| Compound | Space group | System | Theory | Remark | Ionization potential [eV] | experimental value |
|---|---|---|---|---|---|---|
| orthorhombic LiInSe2 | - | (010) slab, film thickness 12.6 Å | SCAN | - | 6.31 | - |
| Sr2ZnWO6 | P21/c | (010) slab, film thickness 8.5 Å | PBEsol | - | 5.43 | - |
| ordered Hf0.5Ti0.5O2 | I-4m2 | (100) slab, film thickness 5.8 Å | PBE | - | 6.61 | - |
| Mg2SSe | P3m1 | (11-20) surface, 10.4 Å film | PBE | - | 6.29 | - |
| PbF4 | I4/mmm | sheet, 1 layer | LDA | - | 10.80 | - |
| 2H β-GaSe | - | two-dimensional structure, 1-layer | LDA | - | 5.86 | GaSe (P-6m2): ionisation energy 5.4 eV (ultraviolet photoemission in ultrahigh vacuum) |
| ordered Cd0.5Zn0.5S0.5Se0.5 | P3m1 | (11-20) slab, film thickness 6.0 Å | LDA | - | 6.04 | - |
| GaVC2 | P63mc | (11-20) slab, film thickness 8.2 Å | HSE06 | - | 4.88 | - |
| HfSSe | P21/m | two-dimensional structure, 1-layer | LDA | - | 6.03 | - |
| Mo3Se2S4 | - | neutral sulfur-on-selenium antisite defect in a sheet, 36-atom simulation cell | RPBE | doubtful | 5.57 | - |
| InGa3N4 | Cm | (010) surface, 4.9 Å film | r²SCAN+D3(BJ) | - | 5.65 | - |
| ferroelectric orthorhombic HfO2 | - | (100) slab, film thickness 5.2 Å | AM05 | - | 7.17 | - |
| zinc-blende AlN | - | (110) slab, film thickness 10.8 Å | RPBE | - | 5.53 | AlN (P63mc): ionisation energy 9.5 eV (air-exposed epitaxial film, unchanged after sputter and anneal, synchrotron ARUPS) |
| beta-LiGaO2 | - | (010) slab, film thickness 9.6 Å | LDA | - | 6.79 | - |
| Hf2ZrSe6 | C2/m | two-dimensional structure, 2-layer slab | LDA | - | 5.69 | - |
| ordered Ga0.5Al0.5P0.5Sb0.5 | R3m | (11-20) slab, film thickness 8.2 Å | PBE | - | 4.87 | - |
| ordered HgSe0.5Te0.5 | Pmc21 | (110) slab, film thickness 7.7 Å | PBEsol | - | 5.07 | - |
| ordered Sn0.5Ge0.5SSe | Pm | two-dimensional structure, 1-layer | vdW-DF-C09 | doubtful | 5.94 | - |
| TlI | - | (110) slab, thickness ≈ 15 Å, K substituted for the outermost Tl | PBEsol | - | 4.91 | - |
| Cs2SnBrCl5 | I4mm | (100) surface, 14.8 Å film | PBEsol | - | 7.00 | - |
| ScBiSb2Se2Te4 | - | two-dimensional structure | PBE | doubtful | 5.42 | - |
| ZnSiN2 | P3m1 | (11-20) surface, 4.6 Å film | PW91 | - | 5.60 | - |
| ordered Hg0.4Zn0.6S0.8Se0.2 | R3m | (11-20) slab, film thickness 5.9 Å | PBE | - | 5.97 | - |
| GaBAsSb | R3m | (11-20) slab, film thickness 7.7 Å | HSE06@PBE | - | 5.12 | - |
| ordered Sc0.5Ga0.5N | Fd-3m | (001) slab, film thickness 10.9 Å | PBEsol | - | 4.27 | - |
| ferroelectric NaNO2 | - | (100) slab, film thickness 3.5 Å | LAK | - | 6.14 | - |
| RbSO2F | P21/m | (001) slab, film thickness 13.6 Å | PBEsol | - | 6.29 | - |
| CuPt-ordered In0.5Al0.5P | - | (11-20) slab, film thickness 8.0 Å | PBE | - | 5.67 | - |
| NaAgO | I4/mmm | (110) slab, film thickness 13.2 Å | PBE+D3 | - | 3.81 | - |
| LiSiNO | Pca21 | (100) surface, 7.9 Å film | HSE06@PBE | - | 6.97 | - |
| α-ScHO2 | Pnma | (010) surface, 4.9 Å film | PBE | - | 5.28 | - |
| ordered HfSe1.5S0.5 | Cm | two-dimensional structure, 1-layer | PBE0@PBE | - | 6.41 | - |